DFT results

| Formula | Space group | System | Functional | Result | measured |
|---|---|---|---|---|---|
| CsCl-type ScRu | - | +3% biaxial strain in the (111) plane | DFT-LDA | lowest optical phonon at the zone centre (negative if imaginary) 203.1 cm⁻¹ | - |
| tetragonal SrPt2As2 | P4/nmm, no. 129 | +3% biaxial strain in the (001) plane | DFT-LDA | density of states within about 0.2 eV of the Fermi level 0.577 states/eV per atom | - |
| hexagonal DyNi5Sn | P63/mmc, no. 194 | - | DFT (PBE) | volume 14.3 Å³ per atom | - |
| hexagonal Sc2AgGeN4 | P-6m2, no. 187 | - | DFT (PBEsol) | formation energy -0.65 eV per atom | - |
| monoclinic ordered CuCl0.25I0.75 | Cm, no. 8 | at 0.5 GPa | DFT (PBEsol) | hole mass (harmonic mean over directions) 0.469 m_e | - |
| monoclinic GaY2BN4 | Pm, no. 6 | - | PET-MAD-S 1.6 (machine-learned potential) | volume 12.1 Å³ per atom | - |
| orthorhombic IrAgCuIn | Pmmm, no. 47 | -2.25% biaxial strain in the (001) plane, other dimensions held | DFT (PBEsol) | computed band gap 0.00 eV | - |
| orthorhombic Mo3ReTe8 | Pmm2, no. 25 | - | r2SCAN+rVV10 | formation energy -0.19 eV per atom | - |
| HgCd3S3Se | P3m1 | - | DFT (r2SCAN) | bulk modulus 59 GPa | - |
| macedonite (PbTiO3) | - | +2.4% biaxial strain in the (100) plane | GW (G₀W₀@PBE) | computed smallest direct gap 3.929 eV | - |
| monoclinic ordered Hf0.25Zr0.5Ti0.25O2 | Pm, no. 6 | -1.5% biaxial strain in the (010) plane, other dimensions held | DFT (PBE) | mean distance to the nearest neighbour 2.023 Å; shortest distance from Zr to its first shell of neighbours 2.059 Å; longest distance from Zr to its first shell of neighbours 2.312 Å | - |
| α-Li2O | - | -2% biaxial strain in the (111) plane | PET-MAD-S 1.6 (machine-learned potential) | lowest optical phonon at the zone centre (negative if imaginary) 448.7 cm⁻¹ | - |
| wurtzite GaAs | P63mc | - | DFT (r2SCAN) | elastic constant C33 173.6 GPa; elastic constant C44 37.31 GPa; Poisson's ratio (Hill average) 0.235; Vickers hardness (empirical estimate) 7.056 GPa; longitudinal speed of sound in a polycrystal 5.058 km/s; transverse speed of sound in a polycrystal 2.976 km/s | GaAs (F-43m): Poisson's ratio 0.244 (isotropic average of measured elastic constants), longitudinal speed of sound 5.2 km/s (293 K), transverse speed of sound 3.35 km/s (300 K); GaAs (sphalerite, F-43m): Vickers hardness 7.5 GPa (50 g load) |
| trigonal GaAl2P3 | P3m1, no. 156 | - | DFT-LDA | volume 19.9 Å³ per atom | - |
| rhombohedral RbNbN2 | R-3m, no. 166 | - | PW91 | mean electron effective mass 0.48 electron masses | - |
| RuO2 | P42/mnm | -1% uniaxial strain along [001] | DFT (PBEsol) | lattice constant a 4.483 Å; lattice constant c 3.061 Å; density 7.183 g/cm³; mean distance to the nearest neighbour 1.934 Å; shortest distance from O to its first shell of neighbours 1.934 Å; longest distance from O to its first shell of neighbours 1.967 Å | unstrained RuO2 (tetragonal, P42/mnm): a = 4.51, c = 3.11 Å, density 6970 kg/m³ (298 K) |